formula; symmetry; theory; result; experiment
Br3CsHg; P3_121, trigonal; DFT-HSE06; "calculated direct gap Eg^dir 2.39 eV; calculated Eg (with SOC) 2.05 eV; calculated lowest direct energy gap with spin–orbit effects 2.31 eV"; Br3CsHg (trigonal noncentrosymmetric, P32): band gap = 3.0 eV (powder, UV-vis diffuse reflectance)
AgAuPd2; Imma, orthorhombic; DFT-r2SCAN; avg. Im ε_inter for λ from 800 to 2500 nm 29; -